First-principles data

rhombohedral GST124 (R3m), isolated sheet, 2-layer by rVV10 → cleavage energy 0.50 J/m2
chalcopyrite magnesium silicon phosphide (I-42d), (110) surface plane, film 16.2 angstroms in thickness by PBEsol → mean distance to the nearest neighbour 2.299 Å, distance between the film's outermost nuclei 15.01 Å, shortest distance between two atoms 2.126 Å
BaLa2HfO6, film with its surfaces parallel to the (001) planes, around 9 Å in thickness, indices relative to the ordered structure's axes, outermost La exchanged for Y by PBE → computed smallest direct gap 3.344 eV
monoclinic ZrTiS4 (P21/m), (010) surface plane, film 5.5 angstroms in thickness by HSE06 → computed smallest direct gap 1.341 eV
MnP-type nickel germanide, (010) surface plane, film 5.1 angstroms in thickness by LDA → density of states within about 0.4 eV of the Fermi level 0.527 states/eV per atom
TiNbC2 (P4/mmm), (110) surface, 8.8 Å film by PBEsol → density of states within about 0.2 eV of the Fermi level 0.247 states/eV per atom
c-boron nitride by MS2 (remark: doubtful: it includes the strain energy of another functional's geometry) → formation energy -1.32 eV/atom [experiment: formation enthalpy = -266.8 kJ/mol (cubic (c-BN), 298 K, fluorine combustion calorimetry)]
3C-silver, neutral N at an interstitial site, 27-atom simulation cell by PBEsol → density of states within about 0.4 eV of the Fermi level 0.273 states/eV per atom
Hf3ZrSe8 (P2/m), sheet, 2 layers by PBEsol → ionization potential 5.47 eV
Na3OCl (Pm-3m), neutral O vacancy, 40-atom cell, from the pure elements by LDA → formation energy 5.34 eV
gahnite (zinc aluminate), neutral H at an interstitial site, 28-atom simulation cell by HSE06@PBE → computed gap between filled and empty levels 2.026 eV, net spin moment of the cell 1 μB, largest spin moment on one atom 0.198 μB
B2NAs (C2/m), C substituting for N, 25% C by vdW-DF-cx → density of states within about 0.4 eV of the Fermi level 0.161 states/eV per atom
orthorhombic WMoSe4 (Pmma), isolated sheet, layer count 1 by optB88-vdW (remark: doubtful: it includes the strain energy of another functional's geometry) → formation energy -0.47 eV/atom
chalcopyrite copper indium diselenide by PBEsol → formation energy -0.41 eV/atom [experiment: formation enthalpy = -200 kJ/mol]
CoNiAl2, film with its surfaces parallel to the (110) planes, roughly 10 Å in thickness, outermost Al sites occupied by Cu by PBE → density of states within about 0.2 eV of the Fermi level 0.722 states/eV per atom, spin polarisation near the Fermi level -21.83 %, largest spin moment on one atom 1.225 μB
TiRuO4 (Cmmm), (010) surface, 10.0 Å film by r2SCAN → density of states within about 0.2 eV of the Fermi level 0.260 states/eV per atom, spin polarisation near the Fermi level -90.02 %, largest spin moment on one atom 1.176 μB
NaCl-type barium sulfide by PBEsol → volume 32.0 Å³/atom [experiment: volume = 32.58 Å³/atom (diffraction)]
HfZrPtS6, isolated sheet by PBE → electron affinity 4.98 eV
monoclinic Pb3Sn2S4Se (Cm), neutral Sn on the Pb site (site 3 of 3), 30-atom simulation cell by r2SCAN → computed widest gap near the Fermi level 0.314 eV, computed gap between filled and empty levels 0.314 eV
hexagonal TaNbC2 (P-6m2), (11-20) surface plane, film 7.6 angstroms in thickness by RPBE (remark: doubtful: it includes the strain energy of another functional's geometry) → surface energy 2.41 J/m2
Fe3Ni5 (Amm2) by PBE (remark: doubtful: it includes the strain energy of another functional's geometry) → formation energy 0.01 eV/atom
CdO (P42/mnm) by HSEsol → computed smallest direct gap 1.023 eV [experiment: CdO (Fm-3m): smallest direct gap = 2.3 eV (approximate)]
SnSiGe2 (R3m), (11-20) surface, 6.2 Å film, hydrogen-capped by r2SCAN → electron affinity 3.24 eV
monoclinic Al8As7Sb (C2), substitutional Pb on the Al site (site 2 of 4), 1 out of 16 by LDA (remark: doubtful: the moment doesn't fit the electron count, so bands are partly filled on this k-mesh) → net spin moment of the cell 0.660 μB, largest spin moment on one atom 0.146 μB
2H-tungsten disulfide, isolated sheet, 3-layer by rev-vdW-DF2 → computed band gap 1.21 eV [experiment: WS2 (monolayer, P63/mmc): band gap = 2.41 eV (monolayer, 20 K, reflectance contrast spectroscopy)]
orthorhombic distrontium cuprate (Immm), (100) surface plane, film 7.1 angstroms in thickness by BLYP → computed band gap 0.00 eV [experiment: bulk Sr2CuO3 (single-chain cuprate, Immm): band gap = 1.5 eV]
rhombohedral tantalum disulfide (R-3m), neutral O at an interstitial site, 24-atom simulation cell, S-rich chemical potentials by PBE+D3(BJ) → formation energy 0.23 eV
δ′-niobium nitride (P63/mmc), substitutional Zr on the Nb site, 1 out of 18 by AM05 → density of states within about 0.4 eV of the Fermi level 0.244 states/eV per atom
gallium selenide, isolated sheet by PBE → ionization potential 5.81 eV
hexagonal Nb3CN2 (P-6m2), neutral C-site vacancy, 24-atom cell, chemical potentials of the pure elements by WC (remark: doubtful: it includes the strain energy of another functional's geometry) → formation energy 2.06 eV
Hf3ZrO8 (I-42m), neutral H interstitial, 24-atom cell by PBEsol (remark: doubtful) → net spin moment of the cell 0.219 μB, largest spin moment on one atom 0.020 μB
magnesium sulfide, film with its surfaces parallel to the (001) planes, roughly 10 Å in thickness, outermost Mg sites occupied by Cd by PBE+D3(BJ) → computed band gap 0.38 eV